compound	space group	system	method	result	measured
triclinic Zr$_{15}$SbO$_{7}$N$_{17}$	P1	-	r²SCAN	formation energy -2.2 eV per atom	-
monoclinic barium strontium arsenide (Ba$_{2}$SrAs$_{2}$)	P2$_{1}$/c	(001) facet	r2SCAN+rVV10	ionization potential 2.2 eV	-
CdAl2SiN4	Pmn21	-	HSE06	net magnetic moment 0.0 μB per atom	-
cubic scandium ruthenium zinc nitride (Sc$_{3}$Ru$_{2}$ZnN)	Fd-3m	-	r²SCAN	formation energy -0.8 eV per atom	-
double perovskite Ba$_{2}$GdTaO$_{6}$	I4/m	-	r²SCAN	density 7.66 g/cm³; energy above competing phases -71 meV/atom; cohesive energy 6.74 eV/atom	-
Ba2Sr2Ta3NbO14	Cm	-	r²SCAN	bulk modulus 129 GPa	-
NaLiMgZn2Sn2S8	P-4	-	r²SCAN	volume 23 Å³ per atom	-
rhombohedral ordered InTe$_{0.5}$S$_{0.5}$	R3m	-	HSE06	calculated least direct gap 1.11 eV; calculated band gap with spin-orbit coupling 0.93 eV	-
GeSi4P5	P42/m	-	r²SCAN	formation energy -0.1 eV per atom	-
hexagonal ordered WSe$_{0.5}$S$_{1.5}$(0001)	P6$_{3}$/mmc	-	r²SCAN	ionization potential 5.5 eV	-
monoclinic iron selenide (FeSe$_{2}$)	P2$_{1}$/c	-	r2SCAN+rVV10	formation energy -0.3 eV per atom	FeSe2 (Pnnm): formation enthalpy -109 kJ/mol (give or take 0.052, at 298 K)
trigonal yttrium iron gallium oxide (Y$_{2}$FeGaO$_{6}$)	P31m	-	r²SCAN	bulk modulus 171 GPa	-